First-principles data

Calculations on β-PbO (space group Pbcm) (+4.5% shear strain between [001] and [100]) with rVV10 yield a calculated bandgap of 1.9 eV. In experiments on unstrained PbO (orthorhombic, Pbcm), the band gap is 2.7 eV (indirect). Calculations on ordered CsPbCl₁.₅I₁.₅ (space group Pmm2) (1.5 GPa) with PBEsol yield a calculated bandgap of 1.7 eV. With r2SCAN, we obtain for RbO₃Cl (space group R3m) (ε_[1-100] = +1.6%, uniaxial) a calculated bandgap of 5.8 eV. With PBEsol, we obtain for ZnSiBi2 (space group P3m1) a calculated bandgap of 0.0 eV. Calculations on MnFe₃ (space group Pmm2) (+1.6% equibiaxial strain in (010), other strain components zero) with PBE yield a calculated bandgap of 0.0 eV. Calculations on ordered AlP₀.₅As₀.₅ (space group Cc) with PBEsol yield a calculated bandgap of 1.3 eV. With PW91, we obtain for Sc₄AlBN₆ (space group P3m1) a calculated bandgap of 1.6 eV. Calculations on SnSiO3 (space group R-3) with TPSS yield a calculated bandgap of 1.9 eV. With B3PW91, we obtain for ordered RuSn₀.₂₅Si₀.₇₅ (space group R3) (remark: doubtful: the step to a band edge, which was taken from another method's bands, may not hold here) a calculated bandgap of 1.0 eV. Calculations on CeYCo₆B₄ (space group P6/mmm) (under biaxial strain of +3% in the (0001) plane) with PBE yield a calculated bandgap of 0.0 eV. With HSE06@PBE, we obtain for HgZnSnS4 (space group I-4) (-3% uniaxial strain along [110]) a calculated bandgap of 2.1 eV. With GW (G0W0@PBE), we obtain for antifluorite Li₂O (under biaxial strain of +1.2% in the (001) plane) a calculated bandgap of 7.2 eV. In the lab, unstrained Li2O (Fm-3m) shows an optical gap of 6.6 eV (optical absorption). With r2SCAN, we obtain for NbAsO₅ (space group Cc) a calculated bandgap of 2.4 eV. With LAK, we obtain for HfTiN2 (space group P4/mmm) (+3% biaxial strain in the (001) plane) a calculated bandgap of 0.0 eV. With r2SCAN+rVV10, we obtain for CdSnS2 (space group P-6m2) a calculated bandgap of 0.5 eV. Calculations on InB7N8 (space group Amm2) (at 4 GPa) with PBE0@PBE yield a calculated bandgap of 3.2 eV.